Simulation summary

[PBE+D3(BJ)] GaP, under 4 GPa: mean atomic volume = 19.5 Å³/atom; vs observed: GaP (F-43m) at ambient pressure: volume = 20.24 Å³/atom (diffraction)
[r²SCAN] SnSi7 [Amm2]: D_calc = 3.011 g/cm³, mean nearest-neighbour distance = 2.381 Å, lattice parameter along the a axis = 3.939 Å, lattice constant b = 7.895 Å, lattice constant c = 11.18 Å, average nearest-neighbor distance at the 4-coordinate Sn site = 2.521 Å
[PET-OMat-S (machine-learned potential)] PdNi2 [I4/mmm]: elastic stiffness constant C44 = 111.0 GPa, isotropic Poisson ratio (VRH) = 0.329, polycrystalline longitudinal sound velocity = 5.326 km/s, aggregate shear-wave velocity V_S = 2.692 km/s, θ_D from the mean sound velocity = 388.3 K
[GGA-PBEsol] cubic CsPbCl3 [Pm-3m], biaxially strained by +1.6% in the (111) plane: energy relative to the unstrained structure = 1.181 meV per atom, mean in-plane stress (negative in compression) = 0.371 GPa
[PET-MAD-S 1.6 (machine-learned potential)] Sr3Nb2S7 [C2/m], under 1 GPa: mean atomic volume = 23.4 Å³/atom
[GGA-PBE] Pb6CdZnSe8 [P2/m], biaxially strained by -1.5% in the (001) plane: mean atomic volume = 27.4 Å³/atom
[GGA-PBE] TlAl2P3 [I-4m2]: electron effective mass = 0.11 m_0
[MACE-MPA-0 (machine-learned potential)] Sn2CGe [R3m]: mean atomic volume = 22.2 Å³/atom
[GGA-PBEsol] Mg2SnGeO6 [R3], -1% biaxial strain in the (11-20) plane: theoretical smallest valence-to-conduction band gap at the same k-point = 2.513 eV
[GGA-PBE] KMn2As2 [I4/mmm] (remark: not the ground state): magnetic moment per atom = 0.76 μB/atom
[SevenNet-0 (machine-learned potential)] Tl3NbSe4 [I-43m], biaxially strained by -1% in the (110) plane: mean atomic volume = 32.4 Å³/atom
[GGA-PBE] Li2ScTaS4 [P2/m], in the unit cell of Li2ScTaSe4: mean nearest-neighbour distance = 2.629 Å, average nearest-neighbor distance at the 6-coordinate S site = 2.699 Å
[HSE] Nb4TaN5 [C2/m]: theoretical E_gap = 0.00 eV
[PET-OMat-S (machine-learned potential)] MnFePtNi [Pmmm] (remark: without LO-TO splitting): top zone-centre optical mode = 263 cm^-1
[SevenNet-l3i5 (machine-learned potential)] pyrochlore Cd2Os2O7: ΔH_f = -1.03 eV atom⁻¹
[GGA-PBE] CdPbTe2 [P3m1], on the lattice of CdHgTe2: mean nearest-neighbour distance = 2.869 Å, average nearest-neighbor distance at the 4-coordinate Pb site = 2.998 Å